Computed values

## Mg5Zn2In (I4/mcm)
r²SCAN results
volume: 21 Å³ per atom

## LaPtAgAl5 (Imm2)
r²SCAN results
unscreened plasma energy of free electrons: 4.52 eV
least unscreened plasma energy over polarisations: 4.05 eV
lowest plasmon: 14.30 eV
sunlight absorbed by an opaque piece: 40 %
daylight through a 10 nm film: 15 %
width of hyperbolic range: 0.00 eV

## Ba2ZnAs2 (Cmc21)
r2SCAN+rVV10 results
volume: 32 Å³ per atom
measured: Ba2ZnAs2 (Ibam): volume = 30.14 Å³/atom (200 K, diffraction)

## SnPdRuSc (F-43m, no. 216)
r²SCAN results
volume: 17 Å³ per atom

## ScNiKCl<sub>6</sub> (P312, no. 149)
r2SCAN+U+rVV10 shifted to the HSE06 gap results
refractive index at long wavelengths: 1.74
electronic permittivity: 3.03
refractive index at 589 nm: 1.77
birefringence at long wavelengths: 0.030
birefringence at 589 nm: 0.035
Abbe number: 32

## Bi<sub>2</sub>NaRbCs<sub>4</sub> (P-6m2, no. 187)
r2SCAN+rVV10 results
electron density of states mass: 0.15 m_e
effective density of conduction states at 300 K: 1.4e+18 per cm³
distance to the next conduction band: 1.66 eV
hole mass: 2.9 m_e
hole density of states mass: 4.9 m_e
effective density of valence states at 300 K: 2.7e+20 per cm³

## Al<sub>2</sub>Zn<sub>9</sub>Ba (I4<sub>1</sub>/amd, no. 141)
r²SCAN results
permittivity at 633 nm (ε1): -20
permittivity at 633 nm (ε2): 36

## Na<sub>3</sub>PrB<sub>2</sub>O<sub>6</sub> (P2<sub>1</sub>/c, no. 14)
r2SCAN shifted to the HSE06 gap results
remark: 4f levels left out
onset of direct absorption at 1 per μm: 6.31 eV
calculated onset above band gap: 0.71 eV
onset of direct absorption at 10 per μm: 7.12 eV
direct absorption at 589 nm: 0.00 per μm
efficiency of an ideal solar cell 0.5 μm thick by direct absorption: 0.0 %

## lithium tellurite (C2/c, no. 15)
r2SCAN+rVV10 results
electron mass (along a): 1.4 m_e
electron mass (along b): 1.4 m_e

## C<sub>11</sub>H<sub>11</sub>NO<sub>6</sub> (P-1, no. 2)
r2SCAN+rVV10 results
calculated least direct gap: 3.36 eV

## CaSrF<sub>4</sub> (P4/mmm, no. 123)
r²SCAN results
quadrupole coupling size (Ca): 0.719 MHz
highest NQR line (Ca): 0.154 MHz
field gradient Vzz (F): 1.10 ×10²¹ V/m²
field gradient's asymmetry (F): 0.99

## SbS8Cl3 (P-1)
r2SCAN+rVV10 results
electron mass (at 11° from [011]): 1.9 m_e
electron mass (at 12° from the normal to the bc plane): 3.3 m_e
electron mass (at 26° from [01−1]): 5.0 m_e